1. Ru4CoIr7 [C2, No. 5], -2.4% [010] uniaxial strain: CHGNet 0.3.0 (machine-learned potential) volume 13.9 Å³ per atom
2. NiZnC4N4 [P4_2/mcm, No. 132], 6 GPa: PET-OMat-S (machine-learned potential) volume 14.8 Å³ per atom
3. Ti3C [Pnma, No. 62]: HISS volume 13.1 Å³ per atom
4. TaCo6Ti5 [Cmmm]: r2SCAN+rVV10 volume 13.4 Å³ per atom
5. anatase TiO2 [I41/amd]: rev-vdW-DF2 volume 11.5 Å³ per atom; vs expt.: volume = 11.36 Å³/atom (diffraction)
6. ZrAu7 [Fm-3m]: DFT-LDA volume 17.3 Å³ per atom
7. GeSi7 [P-4m2, No. 115]: GFN1-xTB (tight binding) volume 22.2 Å³ per atom
8. ScAg2O4 [I4_1/a, No. 88], -1% isotropic strain within the (001) plane: PET-OMat-S (machine-learned potential) volume 11.7 Å³ per atom
9. Ag12Al5Sn [P-62m, No. 189]: GGA-PBEsol volume 16.6 Å³ per atom
10. Cs2TlGaCl6 [P4/mmm, No. 123]: GGA-PBEsol volume 30.2 Å³ per atom
11. AgLaSe2 [R-3m, No. 166]: r2SCAN meta-GGA volume 26.1 Å³ per atom
12. HfPt2S6 [C2/m, No. 12]: MACE-MPA-0+D3(BJ) (machine-learned potential) volume 19.3 Å³ per atom
13. C46H44N6O2 [P-1, No. 2]: SevenNet-0+D3(BJ) (machine-learned potential) volume 8.7 Å³ per atom; vs expt.: volume = 9.35 Å³/atom (100 K, diffraction)
14. Ti4FeAu3 [P4/mmm], +1.5% biaxial strain in the (110) plane: GGA-PBEsol volume 15.5 Å³ per atom
15. TaSiGe [P3112], -1.6% uniaxial strain along [0001]: GGA-PBEsol volume 14.9 Å³ per atom
16. CdFeC2O6 [R-3, No. 148], (10-11)-layered antiferromagnetic order: GGA-PBEsol volume 10.4 Å³ per atom